r²SCAN gives rutile hafnium oxide an average volume per atom of 12.6 A^3/atom. Experimentally, HfO2 (P21/c) has a volume of 11.53 Å³/atom (diffraction). PET-OMAD-S (machine-learned potential) predicts that Ag2SeP in R-3m (at 2.5 GPa) (remark: doubtful: it relaxed to a cell whose proportions differ from the given one's by over 8%) has an average volume per atom of 17.8 A^3/atom. PBEsol gives HfZrTi2N4 in Pmmm (+0.8% equibiaxial strain in (010)) an average volume per atom of 10.7 A^3/atom. PBE predicts that tetragonal strontium titanate (-2.4% equibiaxial strain in (001)) has an average volume per atom of 11.9 A^3/atom. Measurements on unstrained SrTiO3 (I4/mcm) find a volume of 11.84 Å³/atom (diffraction). r²SCAN gives Sr2MgPb2O7 in P-421m an average volume per atom of 17.4 A^3/atom. PBE gives Ti2CN in R-3m (-1.2% [1-100] uniaxial strain) an average volume per atom of 9.8 A^3/atom. PBE predicts that MgCuO2 in P-6m2 has an average volume per atom of 11.2 A^3/atom. WC predicts that MgAgAs-type LuNiSb has an average volume per atom of 19.7 A^3/atom. As measured, it has a volume of 20.04 Å³/atom (diffraction). r²SCAN gives L12 NiPt3 in Pm-3m (remark: doubtful) an average volume per atom of 14.3 A^3/atom. PBEsol gives TaCrN2 in Imm2 an average volume per atom of 9.3 A^3/atom. r²SCAN gives CoNiGe2 in Pmc2_1 an average volume per atom of 13.1 A^3/atom. PBEsol predicts that NaBiTe2 in Fdd2 has an average volume per atom of 31.8 A^3/atom. PET-OMAD-S (machine-learned potential) gives ordered Sn0.125Ge0.875 in P3m1 an average volume per atom of 24.2 A^3/atom. PBEsol gives MgMn6Sn6 in P6/mmm an average volume per atom of 16.8 A^3/atom. SevenNet-l3i5+D3(BJ) (machine-learned potential) gives gamma-germanium nitride in Fd-3m an average volume per atom of 10.1 A^3/atom. GFN1-xTB (tight binding) predicts that ordered WS0.25Se1.75 in P3m1 has an average volume per atom of 18.6 A^3/atom. PBEsol+U gives lanthanum vanadite (LaVO3) in Pm-3m an average volume per atom of 11.3 A^3/atom. In experiments on it, the volume is 11.96 Å³/atom (diffraction). RPBE predicts that L12 ZrIr3 in Pm-3m has an average volume per atom of 15.9 A^3/atom. Experiment gives it a volume of 15.29 Å³/atom (diffraction). PBEsol gives alpha-iron (+3% equibiaxial strain in (111)) an average volume per atom of 11.3 A^3/atom. In experiments on unstrained Fe (Im-3m), the volume is 11.73 Å³/atom (diffraction). PBEsol gives γ-TiCu (+1.5% [110] uniaxial strain) an average volume per atom of 13.9 A^3/atom. In experiments on unstrained TiCu (P4/nmm), the volume is 14.22 Å³/atom (diffraction). PBE+D3(BJ) predicts that PbSnP2 in R3m (+1.5% biaxial strain in the (0001) plane) has an average volume per atom of 31.3 A^3/atom. PET-OMat-S (machine-learned potential) predicts that BaMgSeTe in R3m has an average volume per atom of 31.7 A^3/atom. r2SCAN+D3(BJ) gives W2Mo2S3Te5 in Pm an average volume per atom of 23.0 A^3/atom. PBE+D3(BJ) gives WTa3S7Se in P3m1 an average volume per atom of 18.8 A^3/atom.